formula & symmetry & case & method & remark & result & experimental value \\
\hline
CuInTe₂ & R3m & In_Cu⁰ defect, 28 atoms per supercell & DFT (PBEsol) & - & electronic density of states near the Fermi level (within about 0.4 eV) 0.282 states/eV per atom & - \\
SrMg₂Y & P4/mmm & (110) face, film thickness 5.6 Å & DFT-LDA & doubtful: it includes the strain energy of another functional's geometry & surface formation energy 0.7 J/m^2 & - \\
Lu2BiO2 & I4/mmm & - & rMS-RPBEl & - & electronic density of states near the Fermi level (within about 0.2 eV) 0.105 states/eV per atom & - \\
ZrRhPdAu & Pmmm & Zn_Pd defect, sublattice concentration 1/8 & r2SCAN meta-GGA & - & electronic density of states near the Fermi level (within about 0.4 eV) 0.536 states/eV per atom & - \\
La3FeGa3Ge2 & P31m & - & HSE06 hybrid DFT & - & electronic density of states near the Fermi level (within about 0.4 eV) 0.317 states/eV per atom & - \\
ScIrAu2 & P4/mmm & neutral Sc vacancy, 32-atom cell, from the pure elements & DFT (PBEsol) & - & defect formation enthalpy ΔH_f 4.3 eV & - \\
Ba2ThS6 & P42/nmc & (100) surface, 8.2 Å film & HSE06 hybrid DFT & - & surface formation energy 0.5 J/m^2 & - \\
V2Mo2Al3 & R-3m & (0001) surface, 18.4 Å film & AM05 & doubtful: it includes the strain energy of another functional's geometry & surface formation energy 2.3 J/m^2 & - \\
ScRhGe & Pnma & (010) face, film thickness 8.2 Å & PBEsol+DMFT & - & computed band gap E_g 0.0 eV & - \\
Ti2Hf3C3N2 & R3m & neutral C vacancy (site 3 of 3), 40-atom cell, from the pure elements & SevenNet-0 (machine-learned potential) & - & defect formation enthalpy ΔH_f 1.6 eV & - \\
Bi₃SeS₃ & P2₁/m & - & r2SCAN meta-GGA & - & computed band gap E_g 0.0 eV & - \\
HfGeSi₂O₈ & Immm & V_O⁰ defect (next to 1 Ge, 1 Hf and 1 Si), 36 atoms per supercell & DFT (PBEsol) & - & computed largest energy gap near the Fermi level 2.194 eV; computed highest occupied to lowest unoccupied eigenvalue gap 2.194 eV & - \\
InGa₄P₄Sb & Imm2 & (100) face, film thickness 6.0 Å & DFT (PBEsol) & - & computed direct gap E_g,dir 0.610 eV & - \\
BaRh2GaAs & I4mm & (100) surface, 4.2 Å film & r2SCAN+SOC & - & electronic density of states near the Fermi level (within about 0.2 eV) 0.585 states/eV per atom & - \\
Sc₄AgAuHgAl & C2/m & - & r2SCAN meta-GGA & - & V/N 20 A^3/atom & - \\
wolframite-type NiWO₄ & - & Bi_Ni defect, sublattice concentration 1/4 & B3LYP & not the ground state; doubtful: the cell isn't fully relaxed & computed largest energy gap near the Fermi level 2.461 eV; computed highest occupied to lowest unoccupied eigenvalue gap 0.694 eV; net magnetic moment of the simulation cell (spin only) 5 μB; largest atomic spin magnetic moment 1.681 μB & undoped NiWO4 (wolframite, P2/c): band gap 2.97 eV \\
Mg2CdHgSe4 & I-42m & Te substituting for Se, 1 in 16 & DD-r2SCANH & - & computed largest energy gap near the Fermi level 2.266 eV; computed highest occupied to lowest unoccupied eigenvalue gap 2.266 eV & - \\
Si₂C & I-4m2 & - & AM05 & - & electronic density of states near the Fermi level (within about 0.4 eV) 0.156 states/eV per atom & - \\
Ta5Mn4Fe & P4/mmm & (110) surface, 4.3 Å film & HSE06 hybrid DFT & - & electronic density of states near the Fermi level (within about 0.2 eV) 0.570 states/eV per atom; largest atomic spin magnetic moment 3.165 μB & - \\
CaTaIr & P4/nmm & (101) surface, 7.5 Å film & optPBE-vdW & - & work function 3.8 eV & - \\
BaIrZnIn & R3m & Cd_Zn defect, sublattice concentration 1/8 & N12 & - & electronic density of states near the Fermi level (within about 0.4 eV) 0.602 states/eV per atom & - \\
Ba₂BiTaO₆ & C2/m & Nb_Bi defect, sublattice concentration 1/4 & PBE0 & doubtful & computed largest energy gap near the Fermi level 2.010 eV & Ba2BiTaO6 (R-3): band gap 3.2 eV (film, 40 nm, optical absorption) \\
Ba₃Hf₃As₅P & Cm & - & r2SCAN meta-GGA & - & mean nearest-neighbour (NN) distance of arsenic for a coordination number of 3 2.769 angstrom; mean nearest-neighbour (NN) distance of phosphorus for a coordination number of 3 2.684 angstrom & - \\
Rb₂NaIrCl₆ & P-3m1 & (11-20) face, film thickness 10.5 Å & r2SCAN meta-GGA & - & E_vac − E_CBM 3.6 eV & - \\
AgSbTe2 & Fd-3m & (110) surface, 6.0 Å film & DFT-LDA & doubtful: it includes the strain energy of another functional's geometry & surface formation energy 0.4 J/m^2 & - \\
TiCu8 & I4/mmm & Ag substituting for Cu (next to 10 Cu and 2 Ti), 1 in 24 & r2SCAN-L & - & electronic density of states near the Fermi level (within about 0.4 eV) 0.654 states/eV per atom & - \\
Y3SeS2 & P-3m1 & neutral S interstitial, 24-atom cell & DFT (PBEsol) & - & electronic density of states near the Fermi level (within about 0.4 eV) 0.411 states/eV per atom & - \\
Ta₄C₂N & R-3m & (11-20) face, film thickness 6.2 Å & r2SCAN meta-GGA & - & electronic density of states near the Fermi level (within about 0.2 eV) 0.594 states/eV per atom & - \\
CsI2Br & Pnma & (010) surface, 13.1 Å film & HISS+SOC & - & computed band gap E_g 3.1 eV & - \\
CaPt2AlSi & P4/nmm & (100) surface, 8.3 Å film & optB88-vdW & - & computed band gap E_g 0.0 eV & - \\
MgMnSTe & Pmc2₁ & - & HSE06 hybrid DFT & - & computed band gap E_g 2.5 eV & - \\
In₆GaAs₇ & Cm & Al_In defect (site 6 of 6), sublattice concentration 1/18 & rMS-RPBEl & doubtful: it includes the strain energy of another functional's geometry & energy of substitution -0.5 eV & - \\